Simulation summary

| formula | symmetry | case | method | remark | result | expt. |
|---|---|---|---|---|---|---|
| AgCuGa2Te3Se | #7 | - | PET-MAD-S 1.6+D3(BJ) (machine-learned potential) | - | Voigt–Reuss–Hill shear modulus 18.17 GPa; Young's modulus E in the Hill approximation 48.72 GPa; maximum zone-centre vibrational frequency of the computational cell 235.6 1/cm; total energy minus that of the P1 configuration in which 67% of pairs are unlike 29.90 meV/atom; ν_VRH 0.341; aggregate compressional wave velocity VP 3.573 km s⁻¹ | - |
| CdHg4SeTe4 | #44 | - | Stillinger-Weber (force field) | - | Voigt–Reuss–Hill shear modulus 16.43 GPa; Young's modulus E in the Hill approximation 43.85 GPa; ν_VRH 0.335; aggregate compressional wave velocity VP 2.932 km s⁻¹; polycrystalline shear wave velocity 1.462 km s⁻¹; θD^el 153.1 K | - |
| CoNi2Cd | P4/mmm | - | PET-OMat-S (machine-learned potential) | - | Voigt–Reuss–Hill shear modulus 53.98 GPa; Young's modulus E in the Hill approximation 143.8 GPa; elastic stiffness c11 212.7 GPa; elastic stiffness c12 90.22 GPa; elastic stiffness c13 126.6 GPa; elastic stiffness c33 174.3 GPa | - |
| Ga3Al2P2Sb3 | #119 | with the lattice vectors of Ga3Al2As2Sb3 | MACE-MPA-0 (machine-learned potential) | - | Voigt–Reuss–Hill shear modulus 29.53 GPa; Young's modulus E in the Hill approximation 73.19 GPa; elastic stiffness c11 87.94 GPa; elastic stiffness c12 15.55 GPa; elastic stiffness c13 35.01 GPa; elastic stiffness c33 74.76 GPa | - |
| Pt2CoAl3 | P4/mmm | - | PET-OMat-S (machine-learned potential) | - | Voigt–Reuss–Hill shear modulus 47.52 GPa; Young's modulus E in the Hill approximation 131.0 GPa; elastic stiffness c11 206.0 GPa; elastic stiffness c12 160.2 GPa; elastic stiffness c13 167.3 GPa; elastic stiffness c33 217.2 GPa | - |
| Ba2RuN2 | I4/mmm | - | DFT-PBEsol | - | Voigt–Reuss–Hill shear modulus 25.26 GPa; Young's modulus E in the Hill approximation 66.85 GPa; elastic stiffness c11 95.25 GPa; elastic stiffness c12 50.11 GPa; elastic stiffness c13 40.69 GPa; elastic stiffness c33 114.5 GPa | - |
| Cu2SiSe4 | #121 | - | SevenNet-0 (machine-learned potential) | - | Voigt–Reuss–Hill shear modulus 10.66 GPa; Young's modulus E in the Hill approximation 29.11 GPa; elastic stiffness c11 40.47 GPa; elastic stiffness c12 31.35 GPa; elastic stiffness c13 33.11 GPa; elastic stiffness c33 53.44 GPa | - |
| Hg2Be3SSe4 | R3m | - | PET-MAD-S 1.6 (machine-learned potential) | - | Voigt–Reuss–Hill shear modulus 24.91 GPa; Young's modulus E in the Hill approximation 65.78 GPa; elastic stiffness c11 92.94 GPa; elastic stiffness c12 36.86 GPa; elastic stiffness c13 37.97 GPa; elastic stiffness c33 150.2 GPa | - |
| Li3RhH6 | C2/m | - | PET-OMat-S (machine-learned potential) | - | Voigt–Reuss–Hill shear modulus 23.82 GPa; Young's modulus E in the Hill approximation 60.93 GPa; ν_VRH 0.279; aggregate compressional wave velocity VP 5.363 km s⁻¹; polycrystalline shear wave velocity 2.969 km s⁻¹; θD^el 492.9 K | - |
| Co2Pd4Ni3 | #12 | - | EAM (force field) | - | Voigt–Reuss–Hill shear modulus 48.41 GPa; Young's modulus E in the Hill approximation 132.1 GPa; ν_VRH 0.364; aggregate compressional wave velocity VP 4.706 km s⁻¹; polycrystalline shear wave velocity 2.174 km s⁻¹; θD^el 310.4 K | - |
| Ti2N2Se | P63/mmc | - | SevenNet-l3i5 (machine-learned potential) | - | Voigt–Reuss–Hill shear modulus 35.09 GPa; Young's modulus E in the Hill approximation 97.72 GPa; elastic stiffness c11 218.1 GPa; elastic stiffness c12 165.6 GPa; elastic stiffness c13 100.3 GPa; elastic stiffness c33 208.9 GPa | - |
| CdGa4Sb4S | R3m | - | MACE-MPA-0 (machine-learned potential) | - | Voigt–Reuss–Hill shear modulus 22.77 GPa; Young's modulus E in the Hill approximation 58.94 GPa; elastic stiffness c11 84.47 GPa; elastic stiffness c12 33.02 GPa; elastic stiffness c13 25.33 GPa; elastic stiffness c33 94.12 GPa | - |
| SnHg5S6 | P2/m | - | PET-OMat-S (machine-learned potential) | - | Voigt–Reuss–Hill shear modulus 15.26 GPa; Young's modulus E in the Hill approximation 40.39 GPa; ν_VRH 0.324; aggregate compressional wave velocity VP 2.696 km s⁻¹; polycrystalline shear wave velocity 1.376 km s⁻¹; θD^el 162.4 K | - |
| Mg6GaAl | P4/mmm | - | SevenNet-l3i5 (machine-learned potential) | - | Voigt–Reuss–Hill shear modulus 8.81 GPa; Young's modulus E in the Hill approximation 24.70 GPa; elastic stiffness c11 56.28 GPa; elastic stiffness c12 34.06 GPa; elastic stiffness c13 34.34 GPa; elastic stiffness c33 57.59 GPa | - |
| Sr2YBiO2Te3 | Cm | - | SevenNet-l3i5 (machine-learned potential) | - | Voigt–Reuss–Hill shear modulus 15.69 GPa; Young's modulus E in the Hill approximation 40.52 GPa; ν_VRH 0.291; aggregate compressional wave velocity VP 3.046 km s⁻¹; polycrystalline shear wave velocity 1.653 km s⁻¹; θD^el 179.7 K | - |
| PbCdSn2Se4 | #2 | - | PET-MAD-S 1.6 (machine-learned potential) | - | Voigt–Reuss–Hill shear modulus 23.91 GPa; Young's modulus E in the Hill approximation 62.20 GPa; maximum zone-centre vibrational frequency of the computational cell 149.2 1/cm; energy per atom referenced to the P2/m atomic arrangement -7.093 meV/atom; ν_VRH 0.301; aggregate compressional wave velocity VP 3.521 km s⁻¹ | - |
| Mn5Ga2C3 | #166 | - | MACE-MPA-0 (machine-learned potential) | - | Voigt–Reuss–Hill shear modulus 81.34 GPa; Young's modulus E in the Hill approximation 199.2 GPa; elastic stiffness c11 256.3 GPa; elastic stiffness c12 64.36 GPa; elastic stiffness c13 66.84 GPa; elastic stiffness c33 185.7 GPa | - |
| Cu3P2O8 | #2 | - | DFT-HSE06 | not the ground state | Voigt–Reuss–Hill shear modulus 44.82 GPa; Young's modulus E in the Hill approximation 108.3 GPa; maximum local spin moment 0.800 μB; ν_VRH 0.209; aggregate compressional wave velocity VP 5.301 km s⁻¹; polycrystalline shear wave velocity 3.216 km s⁻¹ | ordered moment = 0.68 μB (for Cu) |
| LaGdO3 | #13 | - | SevenNet-0 (machine-learned potential) | - | Voigt–Reuss–Hill shear modulus 36.48 GPa; Young's modulus E in the Hill approximation 99.10 GPa; ν_VRH 0.358; aggregate compressional wave velocity VP 4.735 km s⁻¹; polycrystalline shear wave velocity 2.225 km s⁻¹; θD^el 299.0 K | - |
| PtCoAl | Pnma | - | EAM (force field) | - | Voigt–Reuss–Hill shear modulus 57.78 GPa; Young's modulus E in the Hill approximation 157.3 GPa; energy relative to the C2/m phase 3.61 meV/atom; ν_VRH 0.361; aggregate compressional wave velocity VP 4.844 km s⁻¹; polycrystalline shear wave velocity 2.258 km s⁻¹ | - |
| K2TiFCl4 | #123 | - | SevenNet-0 (machine-learned potential) | - | Voigt–Reuss–Hill shear modulus 9.12 GPa; Young's modulus E in the Hill approximation 23.34 GPa; elastic stiffness c11 27.38 GPa; elastic stiffness c12 4.49 GPa; elastic stiffness c13 9.78 GPa; elastic stiffness c33 75.70 GPa | - |
| Mg3MnO4 | #65 | - | DFT-HSE06 | - | Voigt–Reuss–Hill shear modulus 110.5 GPa; Young's modulus E in the Hill approximation 270.9 GPa; maximum local spin moment 4.393 μB; ν_VRH 0.226; aggregate compressional wave velocity VP 8.725 km s⁻¹; polycrystalline shear wave velocity 5.189 km s⁻¹ | - |
| K2FeSe2 | #72 | - | DFT-r2SCAN | - | Voigt–Reuss–Hill shear modulus 11.27 GPa; Young's modulus E in the Hill approximation 29.46 GPa; maximum local spin moment 3.428 μB; ν_VRH 0.307; aggregate compressional wave velocity VP 3.477 km s⁻¹; polycrystalline shear wave velocity 1.835 km s⁻¹ | - |
| Sr2MgCl6 | #12 | - | r2SCAN+D3(BJ) | - | Voigt–Reuss–Hill shear modulus 15.57 GPa; Young's modulus E in the Hill approximation 39.84 GPa; ν_VRH 0.279 | - |
| La2Si2O7 | #4 | - | DFT-PBEsol | - | Voigt–Reuss–Hill shear modulus 74.39 GPa; Young's modulus E in the Hill approximation 187.4 GPa; ν_VRH 0.260; aggregate compressional wave velocity VP 6.210 km s⁻¹; polycrystalline shear wave velocity 3.538 km s⁻¹ | - |
| Ti3V3CN5 | #156 | - | MACE-MPA-0 (machine-learned potential) | - | Voigt–Reuss–Hill shear modulus 138.0 GPa; Young's modulus E in the Hill approximation 354.0 GPa; elastic stiffness c11 432.6 GPa; elastic stiffness c12 161.9 GPa; elastic stiffness c13 205.1 GPa; elastic stiffness c33 434.0 GPa | - |
| Zr3Ni4Sb2As2 | #121 | - | MACE-MPA-0 (machine-learned potential) | - | Voigt–Reuss–Hill shear modulus 54.50 GPa; Young's modulus E in the Hill approximation 142.1 GPa; elastic stiffness c11 195.9 GPa; elastic stiffness c12 71.23 GPa; elastic stiffness c13 89.03 GPa; elastic stiffness c33 198.1 GPa | - |
| SiCl3 | R-3 | - | vdW-DF2 | - | Voigt–Reuss–Hill shear modulus 5.18 GPa; Young's modulus E in the Hill approximation 13.66 GPa; elastic stiffness c11 26.80 GPa; elastic stiffness c12 8.86 GPa; elastic stiffness c13 4.16 GPa | - |
| Ba2AsTaO6 | #225 | - | MACE-MPA-0 (machine-learned potential) | - | Voigt–Reuss–Hill shear modulus 60.68 GPa; Young's modulus E in the Hill approximation 159.1 GPa; ν_VRH 0.311; aggregate compressional wave velocity VP 5.594 km s⁻¹; polycrystalline shear wave velocity 2.929 km s⁻¹; θD^el 398.1 K | - |
| Zr5Si2C3 | #166 | with the lattice vectors of Zr5Ga2C3 | DFT-r2SCAN | - | Voigt–Reuss–Hill shear modulus 100.9 GPa; Young's modulus E in the Hill approximation 243.2 GPa; elastic stiffness c11 278.4 GPa; elastic stiffness c12 65.95 GPa; elastic stiffness c13 74.82 GPa; elastic stiffness c33 249.3 GPa | - |
| LaNiCu2 | #160 | - | PET-OMat-S (machine-learned potential) | - | Voigt–Reuss–Hill shear modulus 25.61 GPa; Young's modulus E in the Hill approximation 69.27 GPa; elastic stiffness c11 137.7 GPa; elastic stiffness c12 65.33 GPa; elastic stiffness c13 51.17 GPa; elastic stiffness c33 104.8 GPa | - |
| Lu3GaO | #221 | - | MACE-MPA-0 (machine-learned potential) | - | Voigt–Reuss–Hill shear modulus 38.31 GPa; Young's modulus E in the Hill approximation 100.5 GPa; elastic stiffness c11 144.8 GPa; elastic stiffness c12 61.30 GPa; elastic stiffness c44 36.17 GPa; ν_VRH 0.312 | - |